{"formula": "trigonal NbLiO3", "case": "[1-100] axis strained uniaxially by -2%", "xc": "DFT-r2SCAN", "theoretical direct gap Eg,dir [eV]": 4.002, "experiment": "unstrained NbLiO3 (R3c): smallest direct gap 4.3 eV (single crystal, 298 K, direct transition)"}
{"formula": "Nb2O5", "sg": "Pbam, No. 55", "xc": "DFT-HSE06", "theoretical Eg [eV]": 3.84, "experiment": "Nb2O5 (amorphous): band gap 3.4 eV"}
{"formula": "Sn2Co2Th", "sg": "P4/nmm, No. 129", "case": "magnetic ordering: ferromagnetic", "xc": "rVV10", "remark": "doubtful: it includes the strain energy of another functional's geometry", "ΔEf [eV atom⁻¹]": -0.26}
{"formula": "B6NP3Sb2", "sg": "P3m1, No. 156", "xc": "SCAN", "electronic DOS in a window of about ±0.4 eV centered on the Fermi energy [states/eV per atom]": 0.047}
{"formula": "In2EuSi2", "sg": "P4mm, No. 99", "xc": "WC", "remark": "doubtful", "electronic DOS in a window of about ±0.2 eV centered on the Fermi energy [states/eV per atom]": 0.390, "spin polarization near the Fermi level [%]": 45.39}
{"formula": "InSc5N6", "sg": "C2/m, No. 12", "case": "under biaxial strain of +1% in the (001) plane", "xc": "DFT-PBEsol", "theoretical direct gap Eg,dir [eV]": 0.907}
{"formula": "Ni2Cu3Co3", "sg": "Pmm2, No. 25", "xc": "DFT-PBEsol", "D_calc [g/cm3]": 9.388, "mean nearest-neighbour (NN) spacing [Å]": 2.448, "lattice constant a [Å]": 2.461, "b lattice parameter [Å]": 3.541, "unit-cell parameter c [Å]": 9.844, "average of the 12 shortest interatomic distances from the Cu site [Å]": 2.477}
{"formula": "Al2GaIn2As5", "sg": "R3m, No. 160", "case": "under biaxial strain of -3% in the (11-20) plane", "xc": "CHGNet 0.3.0 (machine-learned potential)", "E_strained − E_unstrained [meV/atom]": 6.133, "direction-averaged in-plane stress σip (positive for tension) [GPa]": -1.274}
{"formula": "O3-NaCrO2", "sg": "R-3m", "case": "-1% uniaxial strain along [1-100]", "xc": "MACE-MPA-0+D3(BJ) (machine-learned potential)", "remark": "not the ground state", "mean atomic volume [Å3/atom]": 10.5}
{"formula": "Ga2InP3", "sg": "P3m1, No. 156", "case": "[0001] axis strained uniaxially by -2%", "xc": "DFT-PBEsol", "mean atomic volume [Å3/atom]": 21.6}
{"formula": "CuAu-I ordered InGaAs2", "case": "under biaxial strain of -0.5% in the (001) plane", "xc": "DFT-PBEsol", "relative change in the (001) interplanar spacing [%]": 0.492}
{"formula": "rutile SnO2", "sg": "P42/mnm", "case": "at 5 GPa", "xc": "revPBE+D3(BJ)", "mean atomic volume [Å3/atom]": 12.2, "experiment": "SnO2 (P42/mnm) at ambient pressure: volume 11.91 Å³/atom (diffraction)"}
{"formula": "NaCl", "xc": "PET-OMAD-S (machine-learned potential)", "aggregate compressional wave velocity VP [km s⁻¹]": 4.558, "aggregate shear-wave velocity VS [km s⁻¹]": 2.641, "elastic Debye temperature θD [K]": 311.1, "experiment": "longitudinal speed of sound 4.55 km/s (halite, isotropic polycrystal average), transverse speed of sound 2.61 km/s (300 K, isotropic average from single-crystal constants), Debye temperature 280 K (halite)"}
{"formula": "AuNi2", "sg": "I4/mmm", "xc": "DFT-PBE", "mean atomic volume [Å3/atom]": 13.2}
{"formula": "Al5CuW2", "sg": "P4/mmm, No. 123", "case": "under biaxial strain of +1.6% in the (110) plane", "xc": "EAM (force field)", "E_strained − E_unstrained [meV/atom]": 4.990, "direction-averaged in-plane stress σip (positive for tension) [GPa]": 2.985}
{"formula": "Ti3Hf", "sg": "P-6m2, No. 187", "xc": "DFT (LDA)", "electronic DOS in a window of about ±0.2 eV centered on the Fermi energy [states/eV per atom]": 1.019, "average vF [10⁵ m/s]": 2.513}